| Crystal | Space group | Method | Result | expt. |
|---|---|---|---|---|
| HfBaN<sub>2</sub> | P4/nmm | HSE | computed band gap E<sub>g</sub> 2.27 eV | band gap = 2.17 eV (polycrystal, optical absorption edge) |
| AlB2-type zirconium boride | - | r²SCAN | density 6.07 g cm⁻³; cohesive energy 7.09 eV per atom; total density of states (TDOS) at E<sub>F</sub> 0.092 per eV per atom | density = 6.08 g/cm³, cohesive energy = 6.9983 eV per atom (derived from formation enthalpy at 298 K) |
| IrCrO<sub>4</sub> | I4<sub>1</sub>md | r²SCAN | bulk modulus B 253 GPa | - |
| scheelite-type BaWO4 | I41/a | DD-RSH-CAM | computed DD-RSH-CAM band gap 8.30 eV | - |
| Ga<sub>7</sub>Cu<sub>5</sub>Sc(001) slab | Imm2 | the study of adsorption in HSE06 (starting from r2SCAN's structures) | S adsorption energy (HSE06) -1.572 eV | - |
| Lu<sub>11</sub>Y<sub>12</sub>PdO<sub>48</sub>(10-1) slab | Cm | r²SCAN | surface energy per unit area 1.10 J/m² | - |
| LiPdGa2 | Fm-3m | r²SCAN | modulus of rigidity (G) 33 GPa; Young's modulus (Y) 90 GPa | - |
| AuCsI<sub>2</sub>Br | I4/mmm | r2SCAN+rVV10 | computed band gap E<sub>g</sub> 0.52 eV | - |